DFT results

Crystal & Symmetry & Method & Volume [Å³ per atom] & observed \\
\hline
NiTi$_{2}$ & Fm-3m & PBE & 17 & NiTi2 (Fd-3m): volume = 15.11 Å³/atom (diffraction) \\